Simulation summary

When orthorhombic ordered ZnGa₀.₈Al₀.₂ (Pmmn) is calculated with r2SCAN, the volume per atom is 16.6 Å³ per atom. We ran r2SCAN on Ti2Rh3Pt3 (Pmmm) and found that its volume per atom is 14.4 Å³ per atom. We ran r2SCAN on tetragonal VNi₁₅Si₄ (P4/mmm) and found that its volume per atom is 10.5 Å³ per atom. We ran r2SCAN on orthorhombic Sc₅Rh₆In (Cmmm) and found that its volume per atom is 16.4 Å³ per atom. When trigonal Cs₂Pb₂Si₂O₇ (P-3m1) is calculated with r2SCAN, the volume per atom is 18.8 Å³ per atom. We ran r2SCAN on tetragonal Nb₂PtSn (P4/mmm) and found that its volume per atom is 17.7 Å³ per atom. When orthorhombic RbHgICl₂ (Pmmn) is calculated with r²SCAN+rVV10, the volume per atom is 31.9 Å³ per atom. We ran r2SCAN on Rb2KRhF6 (Fm-3m) and found that its volume per atom is 17.6 Å³ per atom. Experimentally, it has a volume of 17.48 Å³/atom (diffraction). When Ba3SrCa12 (P4/mmm) is calculated with r2SCAN, the volume per atom is 48.0 Å³ per atom. We ran r²SCAN+rVV10 on monoclinic KSbOSe (Cc) and found that its volume per atom is 25.9 Å³ per atom. When monoclinic Ir₅In₂B₄ (Cm) is calculated with r2SCAN, the volume per atom is 13.4 Å³ per atom. We ran r²SCAN+rVV10 on hexagonal CsEuS₂ (P6₃/mmc) and found that its volume per atom is 30.2 Å³ per atom. We ran r²SCAN+U on orthorhombic Li₂UCl₅ (Pmmn) and found that its volume per atom is 24.3 Å³ per atom. When monoclinic ZrVSe₄ (C2/m) is calculated with r²SCAN+rVV10, the volume per atom is 23.1 Å³ per atom. We ran r2SCAN on hexagonal HfNi₆Si₄ (P-6m2) and found that its volume per atom is 11.9 Å³ per atom. We ran r2SCAN on monoclinic Ba₂PtPuO₆ (C2/m) and found that its volume per atom is 16.3 Å³ per atom.